With DFT (PBEsol), we obtain for AgAuTe4 (P2/c) ([010] axis strained uniaxially by +1.5%) (remark: without LO-TO splitting) a highest-frequency Γ mode without LO–TO splitting of 170 cm^-1. In the lab, unstrained AgAuTe4 (P2/c) shows a highest zone-centre phonon of 158 cm⁻¹ (300 K, polarized Raman).
Calculations on CHf4N3 (C2/m) ((001) plane strained biaxially by +3%, remaining dimensions unchanged) with optB88-vdW yield a DOS near E_F (about ±0.2 eV) of 0.286 states/eV per atom.
With PET-OMat-S (machine-learned potential), we obtain for Co7Fe (P4/mmm) a cell volume per atom of 11.0 Å3/atom.
Calculations on VRuSi (P-62m) with PET-OMat-S (machine-learned potential) yield a cell volume per atom of 13.7 Å3/atom.
Calculations on SnCdS2 (P4/mmm) with rVV10 yield a cell volume per atom of 23.3 Å3/atom.
Calculations on Cs2LiInF6 (Fm-3m) with HSE06@PBE yield a calculated E_g^dir of 7.418 eV.
With DFT (PBEsol), we obtain for CMnO2Sr (Pmmm) ([100] axis strained uniaxially by +2%) a DOS near E_F (about ±0.4 eV) of 0.390 states/eV per atom, a largest atomic spin magnetic moment of 1.982 Bohr magnetons, a total energy per atom referenced to zero strain of 4.001 meV/atom and a uniaxial normal stress (compression negative) of 5.581 GPa.
Calculations on CuS (P42/mmc) with DFT (PBE) yield an a of 3.498 Å, a c of 6.003 Å, a density ρ of 4.323 g cm⁻³, a mean NN distance of 2.305 Å, a shortest Cu nearest-neighbour distance of 2.305 Å and a distance from copper to the furthest atom in its first coordination sphere of 2.305 Å. In the lab, CuS (covellite, P63/mmc) shows a density of 4.68 g/cm³ (specific gravity).